anatase titanium dioxide (I4<sub>1</sub>/amd), -1% axial strain in the [001] direction; GFN1-xTB (tight binding); volume 10.1 Å³/atom; vs observed: unstrained TiO2 (I41/amd): volume 11.37 Å³/atom (298 K, diffraction)
manganese metavanadate (C2/m), under an applied pressure of 4 GPa; PBE; volume 11.0 Å³/atom
silver plumbite (C2/c), biaxially strained by -3% in the (001) plane; PBE; volume 18.1 Å³/atom; vs observed: unstrained Ag2PbO2 (C2/c): volume 17.30 Å³/atom (diffraction)
Ba2SnTiO6 (Fm-3m), -3% uniaxial strain along [110]; PBEsol; volume 13.2 Å³/atom